Calculated properties

tetragonal BaCdO2 [#129] / PBEsol / ΔH_f -1.83 eV atom⁻¹
orthorhombic LiPRu2 [#63] / OFR2 / DOS near E_F (about ±0.2 eV) 0.375 states/eV per atom
trigonal B5InPSb5 [#156] / r2SCAN / ΔH_f 0.28 eV atom⁻¹
Pt6PbAl [P4/mmm] / r2SCAN-L / DOS near E_F (about ±0.2 eV) 0.570 states/eV per atom
HgZnSi2O6 [P3m1] / r2SCAN (remark: doubtful: the gap is so narrow that the bands may be inverted) / average electron effective mass 0.15 m_0
tetragonal HfTa3V4 [#123] / r2SCAN / ΔH_f 0.08 eV atom⁻¹
trigonal ordered GaP0.5As0.375Sb0.125 [#156], -1% uniaxial strain along [11-20] / GFN1-xTB (tight binding) / strain energy E_s 0.584 meV/atom / uniaxial stress (+ tensile, − compressive) -0.846 GPa
K2In2S3Te [C2], +2% biaxial strain in the (010) plane / HSE06 / theoretical lowest direct band-gap energy E_dir 2.754 eV / strain energy E_s 2.995 meV/atom / mean biaxial stress (tension positive) 0.755 GPa
monoclinic CoPtRu6Si8 [#6] / AM05 / DOS near E_F (about ±0.4 eV) 0.564 states/eV per atom / spin polarisation near the Fermi level -4.32 % / largest single-site spin moment (m_max) 0.407 Bohr magnetons
orthorhombic Fe5PdPt2 [#44] / PBEsol / theoretical density 12.38 g/cm3 / nearest-neighbor distance averaged over all atoms 2.587 Å / lattice parameter a 2.653 Å / length of lattice vector b 17.09 Å / unit cell dimension c 4.591 Å / mean distance d_avg of the 12 nearest atoms from the Pt site 2.659 Å
trigonal HgMnTe2 [#156] / LDA (remark: not the ground state) / volume 30.5 Å^3/atom
orthorhombic Al2B2Cu2Ni [#65] / RPA@r2SCAN (remark: doubtful: it includes the strain energy of another functional's geometry) / ΔH_f -0.01 eV atom⁻¹
trigonal Fe2LaMgSb2 [#164] / WC / magnetization M 0.58 Bohr magnetons per atom
C3H6O [P21/c], at 1.5 GPa / r2SCAN+D3(BJ) / longest O–X distance (X = first-shell neighbor) 1.217 Å / relative volume variation -10.05 %
hexagonal Mn5Si3 [#193], +0.5% biaxial strain in the (0001) plane / PET-MAD-S 1.6 (machine-learned potential) / volume 11.0 Å^3/atom [expt.: unstrained Mn5Si3 (P63/mcm): volume = 12.44 Å³/atom (diffraction)]
orthorhombic Ni5PdPt [#44], on the lattice of CoPdNi5 / PBEsol / DOS near E_F (about ±0.2 eV) 1.542 states/eV per atom / spin polarisation near the Fermi level -67.88 % / largest single-site spin moment (m_max) 0.664 Bohr magnetons